DFT results

CuGaSeTe [I2_12_12_1]; PET-OMat-S+D3(BJ) (machine-learned potential); min. optical phonon freq. at Γ (imag. as negative) 47.00 1/cm
InNV2 [P6_3/mmc]; rev-vdW-DF2; density of states within about 0.2 eV of the Fermi energy 0.805 states/eV per atom
ZB AsGa; PBEsol on HSE06 bands+SOC; directionally averaged electron mobility at 300 K 9324 cm²/(V s); electron mobility parallel to the applied stress at 300 K 9324 cm²/(V s); average μ_e perpendicular to the stress direction at T = 300 K 9324 cm²/(V s); hole mobility μ_h at 300 K (averaged over directions) 413.5 cm²/(V s); hole mobility parallel to the applied stress at 300 K 413.5 cm²/(V s); 300 K mobility of holes averaged over directions perpendicular to the stress 413.5 cm²/(V s); vs observed: electron mobility = 8000 cm²/(V s) (295 K, Hall mobility), hole mobility = 400 cm²/(V s) (300 K, handbook's upper value for pure samples)
ordered Mg0.2Hg0.8Se0.2Te0.8 [Imm2]; r2SCAN (remark: without LO-TO splitting); ω_max(Γ) 259 1/cm
CaPd3Si6Sr2 [C2/m]; r2SCAN; theoretical density 4.798 g/cc; mean NN distance 2.636 Å; length of lattice vector a 7.095 Å; cell parameter along the b axis 12.38 Å; unit cell dimension c 6.040 Å; interaxial angle β in the conventional cell 113.4 degrees
Br3ClGeNa2 [Amm2]; revTPSS (remark: doubtful: the cell and its end members may not have kept one structure); ΔH_mix relative to Na2GeBr4 (Cmmm) and Na2GeCl4 (Cmmm) 5.649 meV atom⁻¹
Mg2PN3 [Cmc21], -1% uniaxial strain along [001]; MACE-MPA-0 (machine-learned potential); average volume per atom 11.0 A^3/atom; vs observed: unstrained Mg2PN3 (Cmc21): volume = 10.87 Å³/atom (diffraction)
TiHfTaSe6 [P3m1]; optB88-vdW; density of states within about 0.2 eV of the Fermi energy 0.362 states/eV per atom
BrCl3CsOTa [P1]; PBEsol (remark: doubtful); effective mass of electrons 2.11 m₀
GeHg2Te4 [I-4]; r²SCAN+SOC; average volume per atom 33.5 A^3/atom
CsCl2 [I4/mmm]; rev-vdW-DF2; average volume per atom 38.3 A^3/atom
Al2B4Hf3 [R32]; HISS; theoretical energy gap 0.00 eV